We ran GGA-PBEsol on a neutral P-site vacancy in monoclinic AgPS3 in C2/m (30 atoms/cell) and found that its calculated widest gap near the Fermi level is 0.943 eV and its calculated gap between filled and empty levels is 0.039 eV.

We ran GGA-PBEsol on a neutral Sn-site vacancy in rhombohedral silver tin selenide AgSnSe2 in R-3m (pure-element reservoirs, 28-atom supercell) (remark: doubtful: it includes the strain energy of another functional's geometry) and found that its formation energy is 1.9 eV.

When a sheet of rhombohedral In2TeSe in R3m (1-layer) is calculated with HSE06 hybrid DFT (remark: doubtful), the electron affinity is 4.1 eV.

We ran RPBE on cristobalite-type BPO4 in I-4 (remark: doubtful: it includes the strain energy of another functional's geometry) and found that its formation energy is -2.1 eV/atom.

We ran GGA-PBE on neutral antisite Al on the As sublattice (next to 3 Al and 1 Ga) in rhombohedral GaAl3PAs3 in R3m (32 atoms/cell) (remark: doubtful) and found that its net spin moment of the cell is 0.143 μB and its largest spin moment on one atom is 0.014 μB.

When a sheet of orthorhombic LiBiCl2Br2 in Cmmm (thickness of 2 layers) is calculated with r2SCAN+rVV10, the ionization potential is 7.0 eV.

When cubic aluminum gallium antimonide AlGa3Sb4 in P-43m is calculated with PET-OMat-S (machine-learned potential), the bulk modulus is 47 GPa.

When a substitutional S impurity at the P site in trigonal Mo4BCP2 in P-3m1 (site fraction 1/8) is calculated with PET-MAD-S 1.6 (machine-learned potential), the substitution energy is 0.2 eV.

We ran RPBE on the (001) surface plane of orthorhombic SrAg2Hg intermetallic in Cmcm (t_film = 15.1 Å) (remark: doubtful: it includes the strain energy of another functional's geometry) and found that its surface energy is 0.7 J/m2.

When L12 PdPt3 is calculated with GGA-PBEsol, the elastic Debye temperature is 263.7 K.

We ran GGA-PBEsol on a sheet of 3R-MoS2 (thickness of 2 layers) (remark: doubtful) and found that its electron affinity is 4.2 eV. Measurements on MoS2 (P63/mmc) find an electron affinity of 4 eV.

When the (110) tetragonal CsTlClI surface in P4mm (t_film = 10.3 Å) is calculated with WC (remark: doubtful: it includes the strain energy of another functional's geometry), the surface energy is 0.1 J/m2.

When the (11-20) surface of InBP2 in P3m1 (7.3 Å film) is calculated with GGA-PBE, the surface energy is 0.0 J/m2.

When orthorhombic ruthenium niobium oxide RuNbO4 in Cmmm is calculated with GGA-PBEsol, the volume is 11 Å³/atom.

We ran GGA-PBEsol on tetragonal aluminum indium gallium antimonide Al2InGaSb4 in P-42m and found that its bulk modulus is 50 GPa.

When a substitutional Si impurity at the B site in a sheet of BAs (site fraction 1/16) is calculated with GGA-PBE, the net spin moment of the cell is 1 μB and the largest spin moment on one atom is 0.144 μB.

When the (110) tetragonal tantalum niobium carbide TaNbC2 surface in P4/mmm (t_film = 6.7 Å) is calculated with RPBE, the work function is 3.2 eV.

When tetragonal lithium aluminum gallium iodide Li2AlGaI8 in I-42m is calculated with PBE+D3(BJ), the highest zone-centre vibration of the computed cell is 318.8 cm⁻¹.

When the (010) orthorhombic hafnium tungsten oxide HfWO4 surface in Cmmm (t_film = 6.9 Å) is calculated with GGA-PBEsol, the density of states within about 0.2 eV of the Fermi level is 0.696 states/eV per atom.

When rhombohedral K4ZnAsP in R3m is calculated with GGA-PBEsol, the energy of mixing from K4ZnAs2 and K4ZnP2 in the R-3m structure is 1.000 meV/atom.

We ran MACE-MPA-0 (machine-learned potential) on orthorhombic Cs6Cl5Br in Cmmm and found that its bulk modulus is 15 GPa.

When monoclinic Sn2SSe3 in C2/m is calculated with PBE+D3(BJ), the hole mass (harmonic mean over directions) is 0.606 m_e.

When a neutral K-site vacancy in rhombohedral potassium lutetium sulfide KLuS2 in R-3m (pure-element reservoirs, 28-atom supercell) is calculated with MACE-MPA-0 (machine-learned potential), the formation energy is 2.3 eV.

When In6P4SbAs in Pm is calculated with PET-OMat-S (machine-learned potential), the formation energy is -0.2 eV/atom.

When molysite (FeCl3) in R-3 is calculated with HSE06 hybrid DFT (remark: not the ground state), the largest spin moment on one atom is 4.119 μB. In the lab, it shows an ordered moment of 4.3 μB (for Fe, at 4.2 K, by neutron diffraction).

When the (010) surface of In2GaAsSb2 in Imm2 (11.4 Å film) is calculated with r2SCAN meta-GGA, the work function is 4.4 eV.

When the (010) FeB-type YNi surface (t_film = 8.1 Å) is calculated with r2SCAN meta-GGA, the work function is 3.4 eV.

We ran PET-OMAD-S (machine-learned potential) on orthorhombic potassium gold germanide K3AuGe4 in Pmmn and found that its volume is 30 Å³/atom. Experimentally, K3AuGe4 (Pmmn) has a volume of 30.13 Å³/atom (diffraction).

When half-Heusler TiCoSb is calculated with GGA-PBE, the volume is 17 Å³/atom.

When Bi substituting for Se (site 2 of 2) in Cd5HgSe2Te4 in P3m1 (1 in 6) is calculated with GGA-PBE (remark: doubtful: the moment doesn't fit the electron count, so bands are partly filled on this k-mesh), the net spin moment of the cell is 0.562 μB and the largest spin moment on one atom is 0.130 μB.

We ran PBE+D3(BJ) on InGaSSe in R3m and found that its calculated smallest direct gap is 0.529 eV.

When chalcopyrite MgSiN2 in I-42d is calculated with GGA-PBEsol, the lattice constant a is 4.611 Å and the lattice constant c is 7.995 Å.